Within PET-OMat-S (machine-learned potential), a neutral Rh_P center in lanthanum rhodium phosphide La₃Rh₉P₂ (P3̄m1, no. 164) (28-atom cell, from the pure elements) is found to have a defect formation energy of 4.47 eV.
A neutral V_As center (next to 3 Ga and 1 In) in As₂Ga₄In₃Sb₅ (P1, no. 1) (28-atom cell) was studied in r2SCAN meta-GGA, where its mean outward shift of the defect site's first shell of neighbours equals -0.204 Å and its largest shift of a host atom equals 1.157 Å.
ordered Hf₀.₅Ti₁.₅C (P3̄m1, no. 164) was studied in HSE06 hybrid DFT, where its density of states within about 0.4 eV of the Fermi level equals 0.536 states/eV per atom.
Within HSE06 hybrid DFT, a (110)-oriented surface of intermetallic Fe₅Co₃Pd₂ (P4/mmm, no. 123) (7.7 Å film) (remark: doubtful) is found to have a work function of 4.59 eV.
Within GGA-PBEsol, a Pt_Co center (site 2 of 3) in intermetallic Co₃Cu₄Al (P3m1, no. 156) (8.33% Pt) is found to have a density of states within about 0.4 eV of the Fermi level of 0.723 states/eV per atom, a spin polarisation near the Fermi level of -49.27 %, a net spin moment of the cell of 18.46 μB and a largest spin moment on one atom of 1.681 μB.
Within r2SCAN+rVV10, a 2D slab of AsP₃ (Cm, no. 8) (4 layers) (remark: doubtful) is found to have an electron affinity of 5.17 eV.
Within HSE06 hybrid DFT, a Se_P center (site 2 of 4) in ordered In₀.₈Ga₀.₂P₀.₈Sb₀.₂ (Cm, no. 8) (1 in 12) is found to have a theoretical gap between filled and empty levels of 0.000 eV.
Within r2SCAN+rVV10, an In_Mn center in Heusler Co₂MnSi (1 in 8) is found to have a density of states within about 0.4 eV of the Fermi level of 0.322 states/eV per atom, a net spin moment of the cell of 36.01 μB and a largest spin moment on one atom of 3.199 μB.
Within GGA-PBEsol, a (110)-oriented surface of intermetallic PuRu (Pm3̄m, no. 221) (14.1 Å film) (remark: doubtful) is found to have a work function of 3.15 eV.
A Cl_F center (site 2 of 3) in chromium fluoride CrF₅ (C2/c, no. 15) (1 in 30) was studied in rVV10 (remark: doubtful), where its theoretical widest gap near the Fermi level equals 0.387 eV.
ordered ZnS₀.₆₂₅Se₀.₂₅Te₀.₁₂₅ (P3m1, no. 156) was studied in r2SCAN meta-GGA, where its lattice constant a equals 3.922 Å and its lattice constant c equals 25.68 Å.
Within MACE-MPA-0 (machine-learned potential), a neutral Sn-on-Ge antisite in Nb4B2SnGe (P-6m2) (32-atom cell, from the pure elements) is found to have a defect formation energy of 0.72 eV.
Within GGA-PBEsol, intermetallic Pt₂Ni (I4/mmm, no. 139) (remark: doubtful) is found to have a magnetocrystalline anisotropy (positive for an easy axis) of -0.060 meV/atom and a magnetocrystalline anisotropy per volume (positive for an easy axis) of -0.705 MJ/m³.
Within PBEsol+D3(BJ), the barium copper phosphide BaCu₂P₂ (P4/nmm, no. 129) is found to have a density of states within about 0.2 eV of the Fermi level of 0.388 states/eV per atom.
Within r2SCAN meta-GGA, a (100)-oriented surface of barium zinc titanium selenide BaZnTiSe₄ (P4/nbm, no. 125) (8.1 Å film) is found to have an ionization potential of 6.09 eV.
Within r2SCAN meta-GGA, a Lu_Y center (next to 3 Ge and 3 Te) in Ge₃PtTe₄Y₈ (R3̄m, no. 166) (1 in 16) is found to have a density of states within about 0.4 eV of the Fermi level of 0.408 states/eV per atom.
P substituting for N in SrTaNO2 (P4mm) (1 in 6) was studied in GGA-PBEsol, where its substitution energy equals 2.18 eV.
A (110)-oriented surface of intermetallic Hf₃TaNi₂ (Fmm2, no. 42) (4.4 Å film) was studied in HSE06 hybrid DFT, where its theoretical band gap equals 0.00 eV.
A neutral Srᵢ center in B₃N₆NaSr₄ (Im3̄m, no. 229) (28-atom cell, from the pure elements) was studied in r2SCAN+D3(BJ)-ATM, where its defect formation energy equals 5.79 eV.
Within HSE06 hybrid DFT, a (112̄0)-oriented surface of intermetallic MnFe₂Ni (R3̄m, no. 166) (3.6 Å film) (remark: doubtful: it includes the strain energy of another functional's geometry) is found to have a surface energy of 1.06 J/m².
the lanthanum yttrium iridium oxide LaY₅Ir₂O₁₄ (C2/m, no. 12) was studied in r2SCAN+rVV10, where its theoretical band gap equals 0.00 eV.
Within GGA-PBEsol, a (101̄1)-oriented surface of intermetallic PdAu₂ (R3̄m, no. 166) (8.6 Å film) (remark: doubtful) is found to have a density of states within about 0.2 eV of the Fermi level of 0.494 states/eV per atom.
A sheet of ZrMo2Se4Te2 (Cm) (1 layer) was studied in r2SCAN+D3(BJ), where its mean distance to the nearest neighbour equals 2.598 Å, its height between the outermost atoms equals 3.624 Å, its lattice constant a equals 3.494 Å and its lattice constant b equals 18.10 Å.
CdZn3S4 (R3m) was studied in HISS, where its theoretical band gap equals 3.19 eV. In experiments on Cd0.25Zn0.75S (alloy, P63mc), the band gap is 3.2 eV (film, optical absorption).